Simulation summary

formula, space group, theory, result, experimental value
thortveitite-type Ca2As2O7, -, DFT-r2SCAN, gap slope with pressure 50.8 meV/GPa; calculated gap slope with log volume -4.43 eV; calculated least direct gap slope with log volume -4.35 eV; hydrostatic bulk modulus 87.3 GPa, -
Al2Si4O10(O2), "P-1, no. 2", r2SCAN+rVV10, electron mass within layers 9.6 m_e; electron density of states mass 6.5 m_e; effective density of conduction states at 300 K 4.2e+20 per cm³; distance to the next conduction band 1.65 eV; hole density of states mass 34 m_e; effective density of valence states at 300 K 5.1e+21 per cm³, -
Ca2TiTaN4, "P2/m, no. 10", DFT-r2SCAN, states at the Fermi level per eV per atom of its element (Ca 3d) 0.15; states at the Fermi level per eV per atom of its element (Ti 3d) 0.70; states at the Fermi level per eV per atom of its element (Ta 5d) 0.45; states at the Fermi level per eV per atom of its element (N 2p) 0.080, -
MgTi2O5, "P2_1, no. 4", DFT-r2SCAN, bulk modulus 174 GPa, "MgTi2O5 (alloy, Cmcm): bulk modulus 158 GPa (high-pressure single-crystal X-ray diffraction)"
Bi2OSe2, P4/nmm, r2SCAN+rVV10 shifted to the HSE06 gap, calculated onset above band gap 0.01 eV; onset of direct absorption at 10 per μm 1.45 eV; direct absorption at 589 nm 61 per μm; efficiency of an ideal solar cell 0.5 μm thick by direct absorption 32.6 %, -
Hf5C4O, "C2/m, no. 12", DFT-r2SCAN, plasma frequency 5.05 eV; rms Fermi velocity 7.54 ×10⁵ m/s; resistivity times mean free path 15.0 ×10⁻¹⁶ Ω m²; lowest plasma frequency 4.40 eV; highest plasma frequency 5.56 eV; resistivity times mean free path along best axis 12.3 ×10⁻¹⁶ Ω m², -
MnPd3Au12, "P4/mmm, no. 123", DFT-r2SCAN, states at Fermi level with spin-orbit coupling 0.35 per eV per atom, -
MnAgAuAl, "F-43m, no. 216", DFT-r2SCAN, magnetisation 0.75 T; spin polarisation at Fermi level -30 %, -
Tl3ThF7, "Cmcm, no. 63", DFT-r2SCAN, formation energy -3.09 eV per atom, -
LaMgSi, "I4/mmm, no. 139", DFT-r2SCAN, states at the Fermi level 0.41 per eV per atom, -
Rb3La2PaSe6, "C2/m, no. 12", r2SCAN+rVV10, mean Bader basin volume (Rb) 28.8 Å³; mean Bader basin volume (La) 22.9 Å³; mean Bader basin volume (Pa) 22.9 Å³; mean Bader basin volume (Se) 39.7 Å³, -
Mg2Pt3Al, Cmmm, DFT-r2SCAN, width of hyperbolic range 0.00 eV; mean interband ε2 from 800 to 2500 nm 23, -